Calculated properties

fluorite-type cobalt disilicide (Fm-3m, #225) | r²SCAN | average volume per atom 12.5 Å³ per atom [experiment: volume = 12.87 Å³/atom (diffraction)]